Calculated properties

Compound & Space group & Method & Average volume per atom [Å³/atom] & measured \\
\hline
monoclinic RbNaNb2Se4 & P21/m & r2SCAN+rVV10 & 22.3 & - \\
ScZrN2 & P4/mmm & r²SCAN & 11.7 & - \\
monoclinic Lu9Cr3Sb4O28 & P2 & r2SCAN+U & 12.0 & - \\
cubic AlCl3 & I4132 & r²SCAN & 28.7 & AlCl3 (C2/m): volume 22.09 Å³/atom (diffraction) \\